First-principles data

Compound; Symmetry; Method; ΔH_f [eV per atom]; measured
Sr2CdZnO2S2; #156; SCAN+rVV10; -2.0; -
Ca2CuRh3; #166; PET-OMat-S (machine-learned potential); -0.4; -
cubic barium zirconium oxide; #221; DFT-PBEsol; -3.4; formation enthalpy = -1780 kJ/mol, or -3.689 eV/atom (298 K, Barin's thermochemical tables)
calcium thiosilicate (Ca2SiS4); #11; DFT-HSE06; -1.6; -